Task: estimate the PET-MAD-S 1.6 (machine-learned potential) result for Ag5PS4I2 (No. 38).
Answer: atomic volume 24.1 Å3/atom

Q: What does PBEsol give for CoNi2Fe (No. 123)?
A: The atomic volume is 10.6 Å3/atom.

Q: What does r²SCAN give for La2O3 (No. 164)?
A: The atomic volume is 16.4 Å3/atom.
Experiment gives La2O3 (Ia-3) a volume of 18.62 Å³/atom (diffraction).

Q: What does PBE give for InGaSe3 (R3c)?
A: The atomic volume is 24.5 Å3/atom.